First-principles data

Formula & Space group & Method & Remark & Result & lab value \\
\hline
Ag7ZnGa7RhTe4S12 & No. 1 & DFT-r2SCAN & the magnetic order is undecided & maximum on-site magnetic moment 0.60 Bohr magnetons; volume magnetization μ0M 0.00 T; energy change from FM to the most stable non-FM ordering -1 meV per magnetic atom & - \\
EuOs2P2 & No. 139 & DFT-r2SCAN & - & maximum on-site magnetic moment 6.77 Bohr magnetons; volume magnetization μ0M 0.91 T; magnitude of the spin polarization at the Fermi level 39 %; energy change from FM to the most stable non-FM ordering 11 meV per magnetic atom & - \\
Cu6Al19Se32 & P-42m & DFT-r2SCAN & the magnetic order is undecided & maximum on-site magnetic moment 0.09 Bohr magnetons; volume magnetization μ0M 0.01 T; magnitude of the spin polarization at the Fermi level 58 % & - \\
Mn2Co3Ga & No. 65 & DFT-r2SCAN & - & maximum on-site magnetic moment 3.30 Bohr magnetons; volume magnetization μ0M 0.00 T; magnitude of the spin polarization at the Fermi level 0.00 %; energy change from FM to the most stable non-FM ordering -9 meV per magnetic atom & - \\
Cu5O5N & P-1 & r2SCAN+U+rVV10 & - & maximum on-site magnetic moment 0.64 Bohr magnetons; volume magnetization μ0M 0.00 T; energy change from FM to the most stable non-FM ordering -42 meV per magnetic atom & - \\
Sr2FeO4 & No. 139 & DFT-r2SCAN & the magnetic order is undecided & maximum on-site magnetic moment 3.14 Bohr magnetons; volume magnetization μ0M 0.49 T; magnitude of the spin polarization at the Fermi level 35 %; energy change from FM to the most stable non-FM ordering 1 meV per magnetic atom & ordered moment 3.5 μB (for Fe, the largest in a cycloid that falls to 1.9 μB, at 1.8 K, by neutron diffraction, on a powder) \\
Sc3Hf2In3 & P63/mcm & DFT-r2SCAN & the magnetic order is undecided & maximum on-site magnetic moment 0.20 Bohr magnetons; volume magnetization μ0M 0.00 T; magnitude of the spin polarization at the Fermi level 0.00 %; energy change from FM to the most stable non-FM ordering -1 meV per magnetic atom & - \\
ilmenite-type MnTiO3 & - & r2SCAN+U & - & maximum on-site magnetic moment 4.15 Bohr magnetons; volume magnetization μ0M 0.00 T; energy change from FM to the most stable non-FM ordering -29 meV per magnetic atom & ordered moment 4.55 μB (I, for Mn, neutron diffraction) \\
NiHfF7 & No. 4 & r2SCAN+rVV10 & - & maximum on-site magnetic moment 0.87 Bohr magnetons; volume magnetization μ0M 0.11 T & - \\
Sr3Y8CuF32 & No. 6 & r2SCAN0 & the magnetic order is undecided & maximum on-site magnetic moment 0.84 Bohr magnetons; volume magnetization μ0M 0.02 T & - \\
LiNiVO4 & P4122 & r2SCAN+rVV10 & - & maximum on-site magnetic moment 1.59 Bohr magnetons; volume magnetization μ0M 0.00 T; energy change from FM to the most stable non-FM ordering -2 meV per magnetic atom & - \\
MoGaGe & No. 62 & DFT-r2SCAN & - & maximum on-site magnetic moment 0.68 Bohr magnetons; volume magnetization μ0M 0.22 T; magnitude of the spin polarization at the Fermi level 30 %; energy change from FM to the most stable non-FM ordering 15 meV per magnetic atom & - \\